DFT results

Th2Cu (space group I4/mcm) was studied in DFT-r2SCAN, where its volume equals 25.4 Å³/atom. When it is measured, the volume is 26.00 Å³/atom (diffraction).
Within DFT-r2SCAN, Heusler Ru2NbAl is found to have a highest vibration at Γ, without the longitudinal shift of 307 cm⁻¹, a lowest optical vibration of 205 cm⁻¹ and a root-mean-square frequency of the vibrations of 222 cm⁻¹.
Within DFT-r2SCAN, YbAgAs (space group P-62m) is found to have a net magnetic moment of 0.00 μB/atom.
Within r²SCAN+rVV10, LiSnBr3 (space group R3c) is found to have a formation energy of -1.17 eV/atom.
Zr2CSe2 (space group P-3m1) was studied in r²SCAN+rVV10, where its density equals 5.92 g/cm³, its energy above competing phases equals 155 meV/atom, its cohesive energy equals 6.25 eV/atom and its states at Fermi level equals 0.24 per eV per atom.
aluminum thiophosphate (AlPS4) (space group P222) was studied in r²SCAN+rVV10, where its net magnetic moment equals 0.00 μB/atom.
Within DFT-HSE06, RbYTe2 (space group P63/mmc) is found to have a calculated band gap of 2.10 eV.
Zn2BeSi2O7 (space group P-42_1m) was studied in DFT-r2SCAN, where its density equals 4.07 g/cm³ and its cohesive energy equals 5.40 eV/atom.
Rb2(N3)Cl (space group C2/m) was studied in r²SCAN+rVV10, where its volume equals 25.9 Å³/atom.
Within PBEsol with the coupling to phonons, Nb5W (space group Cmmm) is found to have a Sommerfeld coefficient γ of 30.42 mJ/(mol K²).
SrCuH (space group R-3m) was studied in DFT-r2SCAN, where its density equals 4.35 g/cm³, its cohesive energy equals 2.93 eV/atom and its states at Fermi level equals 0.339 per eV per atom.
Within r²SCAN+rVV10, Na4HgAs2 (space group R-3m) (remark: without LO-TO splitting) is found to have a highest zone-center phonon frequency of 235 cm-1.
Mg4H7F (space group Cm) was studied in DFT-HSE06, where its calculated band gap equals 5.70 eV.
Within DFT-r2SCAN, Ni5GaSb (space group P4/mmm) is found to have a formation energy of -0.18 eV/atom.
Within r²SCAN, of the electrons alone, at long wavelengths, SrGa2Se4 (space group I422) is found to have a birefringence of 0.321 and a refractive index of 2.427.
KAgSe (space group P4/nmm) was studied in DFT-r2SCAN, where its static permittivity behind the polarons equals 13.2.
LaZnSb2 (space group P4/nmm) was studied in r²SCAN+rVV10, where its volume equals 26.1 Å³/atom.
Ca3Al2Ge2 (space group Immm) was studied in DFT-r2SCAN, where its formation energy equals -0.61 eV/atom.
Within r²SCAN+rVV10, potassium bismuth sulfide (KBiS2) (space group P6_3/mmc) is found to have a calculated least direct gap of 2.02 eV. When KBiS2 (alloy, Fm-3m) is measured, the band gap is 1.23 eV (diffuse reflectance).
Within DFT-r2SCAN, CsP2 (space group P2_1/m) is found to have a net magnetic moment of 0.00 μB/atom.
Within DFT-r2SCAN, YAlSe3 (space group C2/m) (remark: without LO-TO splitting) is found to have a highest zone-center phonon frequency of 388 cm-1.
CoAlCrS4 (space group P3m1) was studied in r²SCAN+rVV10, where its density equals 3.40 g/cm³, its cohesive energy equals 4.44 eV/atom and its states at Fermi level equals 0.154 per eV per atom.
Within DFT-r2SCAN, double perovskite Sr2HoSbO6 is found to have a density of 6.64 g/cm³ and an energy above competing phases of -77 meV/atom. Experimentally, Sr2HoSbO6 (tetragonal) has a density of 6.69 g/cm³.
Within r²SCAN+rVV10, CoHf2Te2 (space group P6_3/mmc) is found to have a calculated band gap of 0.00 eV.
Within r²SCAN+rVV10, BaAuP (space group P2_13) is found to have a hole mass in the heaviest direction of 0.90 mₑ, a holes' distance to the next band at their edge of 0.08 eV, an electrons' least distance to the next band, among the states near their edge of 0.00 eV, a holes' least distance to the next band, among the states near their edge of 0.00 eV and a complexity factor of the holes of 12.7.
kawazulite (Bi2Te2Se) was studied in r²SCAN+rVV10, where its formation energy equals -0.34 eV/atom. When it is measured, the formation enthalpy is -0.232 eV/atom.
Within DFT-PBEsol, Pt5AlP (space group P4/mmm) is found to have a phonon-limited resistivity at 300 K along the best direction of 14.90 μΩ cm, a ratio of the highest to the lowest resistivity by direction of 1.57, a phonon-limited resistivity at 77 K by Ziman's formula of 3.93 μΩ cm, a rise of the phonon-limited resistivity with temperature at 300 K of 0.35 % per K, a Drude lifetime of the electrons at 300 K of 27.6 fs and a plasma energy in PBEsol of 3.00 eV.
InS3 (space group C2) was studied in DFT-HSE06, where its volume equals 29.4 Å³/atom.
MgPtSn (space group P4_2/mmc) was studied in DFT-r2SCAN, where its share of sunlight that a flat surface absorbs equals 29 %, its plasmonic quality −ε1/ε2 at 633 nm equals 1.44, its reflectance at 633 nm equals 73 %, its transmittance of daylight through a film 10 nm thick equals 47 %, its contrast of the reflectance between polarisations at 633 nm equals 5 points and its mean ε2 of the transitions between bands from 800 to 2500 nm equals 40.5.
SrBi4Te3 (space group Pm-3m) was studied in DFT-r2SCAN, where its density equals 7.75 g/cm³, its cohesive energy equals 2.73 eV/atom and its states at Fermi level equals 0.668 per eV per atom.
Within Boltzmann equation in PET-MAD, on a structure that the potential relaxed and DFT didn't, Ba2ZnAs2 (space group Ibam) (temperature: 300) is found to have a mean lattice thermal conductivity at 300 K by the Boltzmann equation in a learned potential of 1.08 W/(m K), a lattice thermal conductivity in its best direction at 300 K by the Boltzmann equation in a learned potential of 1.46 W/(m K), a lattice thermal conductivity in its worst direction at 300 K by the Boltzmann equation in a learned potential of 0.72 W/(m K), a ratio of the best direction's lattice thermal conductivity to the worst's at 300 K by the Boltzmann equation in a learned potential of 2.03, a mean lattice thermal conductivity with one isotope of each element at 300 K by the Boltzmann equation in a learned potential of 1.08 W/(m K) and a mean width of the phonons, as a share of their frequency, at 300 K by the Boltzmann equation in a learned potential of 3.1 %.
SnIF (space group Pnma) was studied in r²SCAN+rVV10, where its volume equals 27.7 Å³/atom.